crystal  space group  system  expt.  method  remark  result
ordered Cd0.5Hg0.5S0.25Te0.75  Pm, No. 6  under biaxial strain of -2.4% in the (100) plane  -  PBEsol  -  lattice constant a 6.531 Å; b lattice parameter 4.388 Å; length of lattice vector c 8.803 Å; volumetric mass density 6.852 g/cm^3; nearest-neighbor distance averaged over all atoms 2.666 Å; d_min(Hg–first shell) 2.569 Å
Cd2HgZnSe4  Cm  +2% biaxial strain in the (001) plane  -  PBE  -  lattice constant a 14.57 Å; b lattice parameter 4.388 Å; length of lattice vector c 7.338 Å; volumetric mass density 5.822 g/cm^3; nearest-neighbor distance averaged over all atoms 2.600 Å; d_min(Hg–first shell) 2.722 Å
MnFeNi6  P4/mmm, No. 123  -  -  LDA  -  lattice constant a 4.891 Å; length of lattice vector c 3.455 Å; volumetric mass density 9.300 g/cm^3; nearest-neighbor distance averaged over all atoms 2.435 Å; d_min(Ni–first shell) 2.428 Å; largest Ni–ligand distance in the first coordination shell 2.464 Å
ordered Mg0.25Zn0.75O  P3m1, No. 156  under biaxial strain of +1.2% in the (11-20) plane  Mg0.25Zn0.75O (alloy, P63mc): band gap 3.83 eV (film, optical absorption)  PBEsol+U  -  calculated electronic band gap 1.61 eV
MgCd2NiO4  P3m1, No. 156  -  -  LDA  -  atomic volume 13.1 A^3/atom
TiSiC2  P3m1, No. 156  -  -  PW91  -  calculated smallest direct gap 1.379 eV
HfO2  P42/nmc  +1% uniaxial strain along [001]  -  PBEsol  -  softest optical mode frequency at q = 0 (negative if unstable) 89.87 cm-1
ordered SrZr0.5Hf0.5O3  C2/m, No. 12  -  -  PBE  -  effective mass of electrons 0.63 m_0
Fe3SSe2  P63/mmc, No. 194  -  -  PBE  -  net magnetic moment μ 1.17 Bohr magnetons per atom
Ag5FBr4  I4/mmm, No. 139  -  -  rev-vdW-DF2  doubtful: it includes the strain energy of another functional's geometry  formation enthalpy -0.54 eV per atom
ScAlN2  P4/mmm  -  -  PW91  -  direction-averaged hole mass mh (harmonic mean) 0.289 m_0
NbReS2Se2  R3m, No. 160  P = 1 GPa  -  PBE+D3(BJ)  -  atomic volume 18.3 A^3/atom
SiIrGe  P63/mmc  -  -  PET-MAD-S 1.6 (machine-learned potential)  without LO-TO splitting  highest Γ-point phonon frequency 283 cm-1
Fe3GaB  Pm-3m, No. 221  ferromagnetic configuration  -  SCAN  -  mean density of states in a window of roughly ±0.4 eV centred on EF 0.794 states/eV per atom; spin polarization around the Fermi energy -51.24 %; highest spin magnetic moment among all atomic sites 2.177 Bohr magnetons
Ge  Ia-3  at 2 GPa  Ge (Fd-3m) at ambient pressure: volume 22.63 Å³/atom (diffraction)  Tersoff (force field)  -  atomic volume 20.4 A^3/atom
rock salt zirconium nitride  Fm-3m, No. 225  -  a = 4.567 Å (NaCl type), density 7.09 g/cm³ (cubic, 298 K)  PBEsol  -  lattice constant a 4.544 Å; volumetric mass density 7.450 g/cm^3; nearest-neighbor distance averaged over all atoms 2.272 Å